Ni1 Te2 Zn1 (P3̄m1, #164)
functional: r²SCAN
density of electronic states g(E) within roughly 0.2 eV on either side of the Fermi level: 0.585 states/eV per atom
average vF: 5.995 10⁵ m/s

ordered Ti₀.₅Zr₀.₅O₂ (P2₁, #4)
functional: r²SCAN
computed energy band gap: 2.9 eV
experimental value: Ti0.5Zr0.5O2 (alloy, Pbcn): band gap = 3.65 eV (diffuse reflectance at room temperature)

Hf2 S6 Sn1 (C2/m, #12), isolated sheet, number of layers: 1
functional: optB88-vdW
cleavage energy Ecl: 0.4 J m⁻²

Te2 W1, Nb_W defect in a sheet, Nb doping level: 25%
functional: GGA-PBEsol
work function: 4.7 eV